DFT results

Formula & Symmetry & Method & Calculated smallest direct gap [eV] & observed \\
\hline
strontium monoaluminate & Ama2 & r2SCANh & 5.327 & SrAl2O4 (P21): optical gap = 6.5 eV (onset of fundamental absorption in VUV spectra) \\